First-principles data

BaAuSbTe3 in P21/m, As substituting for Te (next to 1 Au and 2 Sb), 1 in 12 by HSE06 hybrid DFT → calculated largest gap near EF 0.379 eV, calculated HOMO-LUMO gap 0.000 eV
4H-zinc monosulfide, Ge_Zn defect (site 2 of 2), 1 in 16 by B3PW91 → calculated largest gap near EF 2.214 eV, calculated HOMO-LUMO gap 2.214 eV [measured: undoped ZnS (4H, P63mc): band gap 3.85 eV]
PbFrF3 in Pm-3m, no. 221 by r²SCAN+rVV10 → calculated largest gap near EF 3.109 eV, calculated HOMO-LUMO gap 3.109 eV
ZnCd5O6 in C2/m, no. 12, H_O defect (site 1 of 2), 1 in 18 by HSE06 hybrid DFT → calculated largest gap near EF 1.612 eV, calculated HOMO-LUMO gap 0.000 eV [measured: ZnCd5O6 (alloy, Fm-3m): optical gap 2.88 eV (film, optical absorption)]
Sr2OBr2 in Ibam, no. 72, F_O defect, 1 in 6 by PBEsol+D3 → calculated largest gap near EF 3.326 eV, calculated HOMO-LUMO gap 0.000 eV
Ac2SiBr2, neutral V_Br defect in a sheet, 35-atom cell by r2SCAN meta-GGA → calculated largest gap near EF 0.710 eV, calculated HOMO-LUMO gap 0.000 eV
K2BC3N3 in Fdd2, no. 43, As_N defect (4-fold site), 1 in 12 by DD-r²SCANH → calculated largest gap near EF 3.851 eV, calculated HOMO-LUMO gap 3.851 eV
potassium iododichloride in R-3m, no. 166, Br_I defect, 1 in 7 by HISS → calculated largest gap near EF 3.788 eV, calculated HOMO-LUMO gap 3.788 eV
AlSc5Y2N8 in C2/m, no. 12, O_N defect (next to 4 Sc and 2 Y), 1 in 16 by HSE06 hybrid DFT → calculated largest gap near EF 1.283 eV, calculated HOMO-LUMO gap 0.000 eV
B8 magnesium telluride, P_Te defect, 1 in 24 by r²SCAN+rVV10 → calculated largest gap near EF 1.415 eV, calculated HOMO-LUMO gap 0.000 eV [measured: undoped MgTe (phase not stated): band gap 3.6 eV]
ordered WS1.5Te0.5 in P2/m, no. 10, neutral V_S defect (site 2 of 3), 24-atom cell by LAK → calculated largest gap near EF 0.431 eV, calculated HOMO-LUMO gap 0.431 eV
ScBiO4 in Cmmm, Hf substituting for Sc, 1 in 4 by HSE06 hybrid DFT → calculated largest gap near EF 1.883 eV, calculated HOMO-LUMO gap 0.000 eV
AcNa2SbTe4 in P2/m, no. 10, Se_Te defect (next to 1 Ac, 3 Na and 2 Sb), 1 in 16 by B3PW91 → calculated largest gap near EF 1.678 eV, calculated HOMO-LUMO gap 1.678 eV
InTeI in C2/m, no. 12, neutral Te_I defect, 36-atom cell by HSE06+D3(BJ) → calculated largest gap near EF 1.063 eV, calculated HOMO-LUMO gap 1.063 eV, cell spin magnetic moment 1 μB, largest on-site spin moment 0.511 μB
Sn3GeS2Se6 in P3m1, no. 156, neutral Ge_S defect (site 1 of 2), 36-atom cell by HSE06+D3(BJ) → calculated largest gap near EF 0.213 eV, calculated HOMO-LUMO gap 0.000 eV
Sn2Ge2SSe7 in Pm, no. 6, Ga_Ge defect (next to 2 S and 4 Se), 1 in 4 by r²SCAN+D3(BJ) (remark: doubtful: it relaxed to a cell whose proportions differ from the given one's by over 8%) → calculated largest gap near EF 0.292 eV, calculated HOMO-LUMO gap 0.000 eV
AlCuSeTe in Cc, no. 9, S_Te defect, 1 in 10 by r2SCAN meta-GGA → calculated largest gap near EF 1.505 eV, calculated HOMO-LUMO gap 1.505 eV
Ag6SrF8 in R-3, no. 148, neutral V_F defect (7-fold site), 30-atom cell by HSE06 hybrid DFT → calculated largest gap near EF 1.745 eV, calculated HOMO-LUMO gap 0.000 eV
PH4I in P4/nmm, no. 129, Mo_P defect, 1 in 8 by HSE06+D3(BJ) → calculated largest gap near EF 2.645 eV, calculated HOMO-LUMO gap 2.645 eV, cell spin magnetic moment 1 μB, largest on-site spin moment 0.989 μB
B-ditantalum pentoxide, Te_Ta defect, 1 in 8 by r2SCAN meta-GGA → calculated largest gap near EF 1.744 eV, calculated HOMO-LUMO gap 0.000 eV [measured: undoped Ta2O5 (phase not stated): band gap 4.0 eV (approximate)]
Cs4FeO3 in P-1 by HSEsol → calculated largest gap near EF 1.796 eV, calculated HOMO-LUMO gap 1.796 eV, largest on-site spin moment 3.393 μB
WNa5NO4 in Cmc2_1, no. 36, P_N defect, 1 in 4 by SG4 → calculated largest gap near EF 2.615 eV, calculated HOMO-LUMO gap 2.615 eV
tetrapotassium decachloro-μ-oxodiruthenate in I4/mmm, no. 139, Te_Cl defect (1-fold site), 1 in 20 by RS-DDH → calculated largest gap near EF 2.301 eV, calculated HOMO-LUMO gap 2.301 eV, cell spin magnetic moment 1 μB, largest on-site spin moment 1.169 μB
Li2PbGeSe4 in I-42m, neutral Ge-on-Li antisite, 32-atom cell by HSE06 hybrid DFT → calculated largest gap near EF 1.746 eV, calculated HOMO-LUMO gap 0.000 eV
AlGa5As5Sb in Cm, no. 8, Bi_Sb defect, 1 in 4 by GGA-PBEsol → calculated largest gap near EF 0.321 eV, calculated HOMO-LUMO gap 0.321 eV
Ga5In2Sb7 in I-4m2, no. 119, B_Ga defect (site 2 of 3), 1 in 10 by HISS → calculated largest gap near EF 0.773 eV, calculated HOMO-LUMO gap 0.773 eV
HfTiSi2O8 in Immm by r2SCAN meta-GGA → calculated largest gap near EF 1.847 eV, calculated HOMO-LUMO gap 1.847 eV
MgZn6Te7 in R3m, neutral Te interstitial, 42-atom cell by GGA-PBEsol → calculated largest gap near EF 1.244 eV, calculated HOMO-LUMO gap 1.244 eV
K3SiF7 in P4/mbm by HSE06@PBE → calculated largest gap near EF 8.553 eV, calculated HOMO-LUMO gap 8.553 eV
Cs6OTe2 in P-3, no. 147, Sb_Te defect, 1 in 6 by MVS → calculated largest gap near EF 1.416 eV, calculated HOMO-LUMO gap 0.718 eV
HfAg2Cl6, neutral V_Hf defect in a sheet, 36-atom cell by HSE06 hybrid DFT → calculated largest gap near EF 2.484 eV, calculated HOMO-LUMO gap 0.321 eV, cell spin magnetic moment 4 μB, largest on-site spin moment 0.346 μB
antifluorite dipotassium polonide, neutral V_Po defect, 24-atom cell by HSE06 hybrid DFT → calculated largest gap near EF 1.249 eV, calculated HOMO-LUMO gap 0.914 eV